Computed values

## LuTe (11-20) (#194), 10.0 Å thin film
GGA-PBEsol results
surface energy γ: 0.9 J/m2

## ZnPbNP (#156)
rVV10 results
remark: doubtful: it includes the strain energy of another functional's geometry
E_f: 0.3 eV atom⁻¹

## MoO3-II (P21/m), sheet, 1 layer
GLLB-SC results
computed smallest direct gap: 4.042 eV
experimental value: MoO3 (orthorhombic alpha-MoO3, Pnma): smallest direct gap 3.2 eV (nanostructure, diffuse reflectance spectroscopy)

## orthorhombic GeS, two-dimensional (2D) nanosheet, 1 layer thick
GGA-PBE results
E_vac − E_CBM: 3.3 eV
experimental value: GeS (Pnma): electron affinity 4.11 eV (photoemission ionisation energy minus band gap)

## SnPt3S4Se4 (P2/m), Cl substituting for S (site 2 of 2), 12.5% Cl
rVV10 results
remark: doubtful
cell spin magnetic moment: 0.128 μ_B
largest local magnetic moment (spin contribution): 0.050 μ_B

## Cu3Ni (111) (#221), 8.2 Å thin film
r2SCAN+rVV10 results
work function Φ: 4.9 eV

## corundum-type Ga2O3 (0001), 4.5 Å thin film
SCAN results
E_vac − E_CBM: 3.6 eV
experimental value: Ga2O3 (C2/m): electron affinity 4 eV

## Zr2AlRu3 (P-3m1)
GGA-PBEsol results
E_f: -0.7 eV atom⁻¹

## ordered Ge1.5Si1.5N4 (#159), substitutional Sb impurity at the Ge site, on 1 of 6 sublattice sites
GGA-PBEsol results
cell spin magnetic moment: 0.983 μ_B
largest local magnetic moment (spin contribution): 0.188 μ_B

## TaPtSe4 (#164), neutral Ta self-interstitial, 24 atoms/cell
optB88-vdW results
electronic DOS in a window of about ±0.4 eV centered on the Fermi energy: 0.448 states/eV per atom

## LaCu2InO4 (C2/m), N substituting for O (2-fold site), under +2% of biaxial strain in the (001) plane (on the ordered crystal's own axes), 12.5% N
HSEsol results
remark: doubtful
computed width of the largest electronic gap close to E_F: 1.466 eV

## L11 PtCu (R-3m), neutral Cu vacancy, 32-atom cell, Cu-rich
GGA-PBEsol results
remark: doubtful: it includes the strain energy of another functional's geometry
formation enthalpy: 1.7 eV